Calculated properties

ScZnIn2 [No. 63]
functional: r2SCAN meta-GGA
bare plasma frequency ωpl: 4.38 eV
root mean square (RMS) electron velocity on the Fermi surface: 6.99 ×10⁵ m/s
electrical resistivity times electron MFP: 19.0 ×10⁻¹⁶ Ω m²
ωp,min: 4.21 eV
largest intraband plasma frequency: 4.46 eV
ρ0λ along the best axis: 18.3 ×10⁻¹⁶ Ω m²

ZnVO(SeO3)2 [No. 14]
functional: r2SCAN+U
bulk elastic modulus: 39 GPa

CaCu5-type SrPt5
functional: r2SCAN meta-GGA
remark: metallic, and in good metals electrons carry most of the heat
κel at 300 K from the Wiedemann–Franz relation: 42 W/mK
B/G ratio: 2.36
compressional wave velocity: 4.18 km s⁻¹
transverse sound velocity: 2.18 km s⁻¹
Debye velocity: 2.43 km s⁻¹
Debye characteristic temperature: 273 K
minimum lattice thermal conductivity κ_min: 0.67 W/mK

V2Rh6Ir [No. 12]
functional: r2SCAN meta-GGA
V 3d PDOS at EF (states/eV/V atom): 1.11
Rh 4d PDOS at EF (states/eV/Rh atom): 0.84
Ir 5d PDOS at EF (states/eV/Ir atom): 0.81

SrPd6Sb4 [No. 187]
functional: r2SCAN meta-GGA
DOS at EF with SOC: 0.40 per eV per atom

BaBSe3 [No. 12]
functional: HSE06 hybrid DFT
computed E_gap: 0.00 eV

Ba2NiO4 [No. 139]
functional: r2SCAN+U
elastic constant C11: 170 GPa
elastic constant C12: 70.6 GPa
elastic constant C13: 51.0 GPa
elastic constant C33: 165 GPa
elastic constant C44: 34.2 GPa
elastic constant C66: 64.2 GPa

Fr2PbO3 [Cmcm]
functional: r2SCAN meta-GGA
ΔEf: -1.29 eV/atom

Rb2S2 [Immm]
functional: r2SCAN+rVV10
electron density-of-states effective mass: 1.2 m0
effective density of states in the conduction band at 300 K: 3.2e+19 cm^-3
energy separation between the two lowest conduction bands: 1.68 eV
hole mass: 2.4 m0
mh* (DOS): 2.4 m0
NV (300 K): 9.1e+19 cm^-3

PrLuSe3 [No. 63]
functional: HSE06 hybrid DFT
remark: 4f levels left out
computed E_gap: 1.08 eV
observed: optical gap 1.56 eV (at an unstated temperature, by diffuse reflectance)

Rh2PtSb [P4/mmm]
functional: r2SCAN meta-GGA
imaginary part of the interband dielectric function at 0.5 eV: 9.8
imaginary part of the interband dielectric function at 0.75 eV: 18
imaginary part of the interband dielectric function at 1 eV: 28
imaginary part of the interband dielectric function at 1.25 eV: 25
imaginary part of the interband dielectric function at 1.5 eV: 32
imaginary part of the interband dielectric function at 2 eV: 51

ZrIrGa [No. 62]
functional: r2SCAN meta-GGA
bare plasma frequency ωpl: 4.04 eV
root mean square (RMS) electron velocity on the Fermi surface: 4.68 ×10⁵ m/s
electrical resistivity times electron MFP: 14.9 ×10⁻¹⁶ Ω m²
ωp,min: 3.21 eV
largest intraband plasma frequency: 4.49 eV
ρ0λ along the best axis: 11.9 ×10⁻¹⁶ Ω m²

ScMnGa4 [No. 51]
functional: r2SCAN meta-GGA
mean Bader charge on scandium atoms: 1.39 e
mean Bader charge on manganese atoms: 0.38 e
mean Bader charge on gallium atoms: -0.44 e

ScCo2In [No. 51]
functional: r2SCAN meta-GGA
Sc 3d PDOS at EF (states/eV/Sc atom): 0.53
Co 3d PDOS at EF (states/eV/Co atom): 0.61
In 5s PDOS at EF (states/eV/In atom): 0.027
In 5p PDOS at EF (states/eV/In atom): 0.20

La2Ni3CuGa4 [No. 115]
functional: r2SCAN meta-GGA
bare intraband plasma frequency ħω_p: 4.25 eV
minimum Drude plasma frequency over polarization directions: 3.05 eV
first (lowest) plasmon energy: 13.37 eV
plasmonic quality factor −ε1/ε2 at 633 nm: 0.52
total solar absorptance of an opaque surface: 37 %
visible light transmittance of a 10 nm film: 34 %

Sr2ZnTeO6 [No. 12]
functional: r2SCAN meta-GGA
mean Bader atomic volume of strontium: 15.8 Å3
mean Bader atomic volume of zinc: 8.4 Å3
mean Bader atomic volume of tellurium: 8.2 Å3
mean Bader atomic volume of oxygen: 12.9 Å3

La6CoPt2 [No. 14]
functional: r2SCAN meta-GGA
ΔEf: -0.60 eV/atom

Ti2RuAl [P4/mmm]
functional: r2SCAN meta-GGA
ΔEf: -0.55 eV/atom

Na2AlBr5 [No. 63]
functional: r2SCAN+rVV10 shifted to the HSE06 gap
direct absorption onset at α = 1 μm⁻¹: 4.43 eV
computed absorption threshold measured from the band-gap energy: 0.31 eV
direct absorption onset at α = 10 μm⁻¹: 4.85 eV
589 nm absorption coefficient due to k-conserving transitions: 0.00 per μm
theoretical maximum power conversion efficiency of a 0.5 μm thick solar cell from direct absorption: 0.0 %

PdAu2Bi [No. 59]
functional: r2SCAN meta-GGA
DOS at the Fermi level: 0.30 per eV per atom

Na5HgF8 [No. 82]
functional: HSE06 hybrid DFT
computed direct gap Eg^dir: 1.76 eV
computed Eg^SOC: 1.72 eV

Ni6RhGe [No. 12]
functional: r2SCAN meta-GGA
Ni–Ge nearest-neighbor distance: 2.48 Å
smallest nickel–nickel separation d_min: 2.48 Å
Ni–Rh nearest-neighbor distance: 2.52 Å

Sr3Ga2Sn4 [No. 12]
functional: r2SCAN meta-GGA
imaginary part of the interband dielectric function at 3 eV: 18
imaginary part of the interband dielectric function at 5 eV: 5.3

Ta4S9Br8 [No. 107]
functional: r2SCAN+rVV10
volume: 27.0 Å³ per atom
observed: volume 27.03 Å³/atom (295 K, diffraction)